First-principles data

Crystal, Space group, Method, Volume [Å³ per atom], experiment
Mg₂CdF₆, R3̄, r²SCAN+rVV10, 12.4, -
NaMnF₄, I4₁md, r²SCAN+U, 13.1, NaMnF4 (P21/c): volume 12.81 Å³/atom (diffraction)